DFT results

We ran PBE0 on a copper atom occupying a zinc lattice site in Ca2ZnN2 (I4/mmm) (1 in 5) (remark: doubtful: the k-mesh, or the interpolation on it, may be too coarse) and found that its calculated largest Eg near the Fermi energy is 1.521 eV. Experiment gives undoped Ca2ZnN2 (crystalline Ca2ZnN2, I4/mmm) a band gap of 1.6 eV (powder).
When Ge substituting for Al (next to 6 Al, 3 Ta and 3 Zr) in Zr3Ta3Al2C4 (P3m1) (1 in 6) is calculated with r²SCAN, the DOS within ~0.4 eV of EF is 0.297 states/eV per atom.
When HfZrAg2 (P4mm) is calculated with r²SCAN, the atomic volume is 19.7 Å³ per atom.
We ran r²SCAN on a (100) slab of Ir8Pd (I4/mmm) (8.1 Å film) and found that its calculated E_gap is 0.00 eV.
When a slab cut parallel to the (110) plane of TiRu (about 9 Å thick, with Ta for the outermost Ti) is calculated with WC, the E_vac − EF is 4.76 eV.
When a (110) slab of MgC2 (magnesium dicarbide) (P42/mnm) (13.9 Å film) is calculated with HSE06, the calculated minimum vertical band gap is 3.626 eV.
When HfZrAl (P63/mmc) is calculated with r²SCAN-L, the formation energy from the elements is -0.33 eV per atom.
When a neutral tin antisite on the gold site (next to 5 In and 3 Sb) in Au4In3Sn3Sb2 (Cm) (36-atom cell) is calculated with HSE06, the DOS within ~0.4 eV of EF is 0.359 states/eV per atom.
We ran r²SCAN+SOC on a (110) slab of HfTiAuCu (P4mm) (4.6 Å film) (remark: doubtful) and found that its DOS within ~0.2 eV of EF is 1.010 states/eV per atom.
We ran optB88-vdW on a neutral vanadium vacancy defect (site 4 of 5) in V11Ir (C2/m) (24-atom cell, V-rich) (remark: doubtful: it includes the strain energy of another functional's geometry) and found that its defect formation enthalpy ΔHf is 3.06 eV.
When a (10-10) slab of MgZn2F6 (P-31m) (13.3 Å film) is calculated with HSEsol, the calculated E_gap is 6.57 eV.
We ran r²SCAN on a (110) film of Ca2Sn2AsP (about 12 Å thick, with Y for the outermost Ca) and found that its E_vac − EF is 3.74 eV.